Computed values

Q: What does PBE give for Co3S4 (space group Fd-3m) (+2.4% shear strain between [110] and [001])?
A: The mean NN distance is 2.164 angstrom, the shortest Co–neighbor distance in the first coordination shell is 2.124 angstrom and the longest Co–neighbour distance in the first coordination sphere is 2.258 angstrom.

Q: What does PET-OMAD-S (machine-learned potential) give for niobium zirconium titanium silicide (NbZrTi2Si4) (space group Pmmm) (under uniaxial strain of +2.4% in the [001] direction, other dimensions fixed)?
A: The total energy per atom referenced to zero strain is 6.905 meV atom⁻¹ and the σ (uniaxial, tension positive) is 5.694 GPa.

Task: estimate the MACE-MPA-0 (machine-learned potential) result for zinc mercury sulfide (ZnHgS2) (space group P3m1) (remark: without LO-TO splitting).
Answer: highest phonon wavenumber at q = 0 (without LO–TO splitting) 301 cm-1

Q: What does WC give for zinc thallium gallium oxide (ZnTlGaO4) (space group R3m) (at 1.5 GPa)?
A: The mean atomic volume is 12.3 A^3/atom.

Q: What does PBEsol give for GdGa intermetallic (space group Cmcm) (+1% (001) biaxial strain)?
A: The longest Gd–neighbour distance in the first coordination sphere is 3.192 angstrom and the (001) out-of-plane strain is -0.816 %.

Q: What does PET-OMAD-S+D3(BJ) (machine-learned potential) give for AsBGaN (space group P-6m2) (uniaxial [11-20] strain of +2%)?
A: The mean atomic volume is 15.5 A^3/atom.

Q: What does PBE give for lithium tantalum niobium oxide (Li2TaNbO6) (space group R3) (uniaxial [0001] strain of -1.6%)?
A: The mean atomic volume is 10.8 A^3/atom.

Task: estimate the PET-MAD-S 1.6 (machine-learned potential) result for breithauptite (NiSb) (space group P63/mmc) (-1% biaxial strain in the (0001) plane).
Answer: minimum optical phonon frequency ω_min at the Γ point (imaginary modes negative) 137.7 cm-1

Task: estimate the SevenNet-0 (machine-learned potential) result for In2GaAlO6 (space group R3).
Answer: C44 62.33 GPa, Poisson's ratio (Voigt–Reuss–Hill average) 0.324, vL (polycrystal) 6.523 km s⁻¹, transverse acoustic velocity vT in polycrystalline form 3.329 km s⁻¹ and elastic Debye temperature θD 495.8 K

Task: estimate the GFN1-xTB (tight binding) result for Ge3Si13 (space group Cm) (+0.8% biaxial strain in the (001) plane).
Answer: harmonic average of the effective mass of holes over crystal directions 0.278 m_0, total energy per atom referenced to zero strain 1.271 meV atom⁻¹ and mean in-plane normal stress in the tension-positive convention 1.130 GPa

Q: What does LDA give for Mo2SeTe3 (space group P3m1) (uniaxial [0001] strain of -3%)?
A: The total energy per atom referenced to zero strain is 4.550 meV atom⁻¹ and the σ (uniaxial, tension positive) is -2.124 GPa.

Task: estimate the MACE-MPA-0 (machine-learned potential) result for chromium molybdenum nitride (CrMoN2) (space group P-3m1) (remark: without LO-TO splitting).
Answer: highest phonon wavenumber at q = 0 (without LO–TO splitting) 650 cm-1

Q: What does r²SCAN give for sodium protactinium fluoride (Na3PaF8) (space group I4/mmm) (uniaxial [001] strain of +2.4%)?
A: The cell parameter a is 5.401 angstrom, the c-axis length is 11.08 angstrom, the ρ is 4.646 g/cm³, the mean NN distance is 2.261 angstrom, the shortest Pa–neighbor distance in the first coordination shell is 2.210 angstrom and the longest Pa–neighbour distance in the first coordination sphere is 2.210 angstrom.
Experimentally, unstrained Na3PaF8 (I4/mmm) has a = 5.441, c = 10.848 Å (100 K, diffraction).

Q: What does PBEsol give for tantalum vanadium carbide (Ta2VC3) (space group C2/c) ([100], [010] shear strain component = +1.12%)?
A: The DOS within ~0.4 eV of EF is 0.438 states/eV per atom, the total energy per atom referenced to zero strain is 0.794 meV atom⁻¹ and the shear stress τ is 2.253 GPa.

Task: estimate the PBE result for scandium aluminum nitride (Sc4AlN5) (space group I4/mmm) (at 7.5 GPa).
Answer: mean atomic volume 10.6 A^3/atom

Task: estimate the SevenNet-0 (machine-learned potential) result for Al3SbAs2 (space group P3m1).
Answer: minimum optical phonon frequency ω_min at the Γ point (imaginary modes negative) 54.94 cm-1

Task: estimate the PBEsol result for Mg4As2Se (space group P4/mmm).
Answer: mean atomic volume 22.6 A^3/atom

Q: What does rev-vdW-DF2 give for GeS2Sn (space group R3m) (remark: doubtful)?
A: The calculated VBM–CBM gap is 0.32 eV.

Task: estimate the PBEsol result for omega-phase Ti.
Answer: mean atomic volume 16.5 A^3/atom
Measurements on Ti (P63/mmc) find a volume of 17.64 Å³/atom (diffraction).

Task: estimate the PBE+D3(BJ) result for WVS3Se (space group P3m1) (-0.8% biaxial strain in the (0001) plane).
Answer: DOS within ~0.2 eV of EF 0.255 states/eV per atom, spin polarisation near the Fermi level -22.67 %, max. atomic spin moment ms 0.632 μB, total energy per atom referenced to zero strain 1.781 meV atom⁻¹ and mean in-plane normal stress in the tension-positive convention -2.044 GPa

Q: What does LDA give for manganese sulfide (MnS) (space group P63/mmc)?
A: The mean atomic volume is 13.3 A^3/atom.
Experimentally, MnS (F-43m) has a volume of 21.95 Å³/atom (diffraction).

Task: estimate the PBE+U result for europium holmium iron germanide (EuHoFeGe2) (space group C2/m).
Answer: cell parameter a 10.82 angstrom, unit-cell edge length b 4.268 angstrom, c-axis length 10.84 angstrom and angle between the a and c axes of the conventional cell 119.1 degrees

Task: estimate the CHGNet 0.3.0 (machine-learned potential) result for calcium iron zirconium oxide (CaFe2ZrO6) (space group R3) (remark: doubtful: it relaxed to a cell whose proportions differ from the given one's by over 8%).
Answer: mean atomic volume 12.1 A^3/atom

Task: estimate the r²SCAN result for hafnium tin oxide (HfSnO4) (space group Cmmm) (remark: doubtful: it includes the strain energy of another functional's geometry).
Answer: E_f -2.89 eV atom⁻¹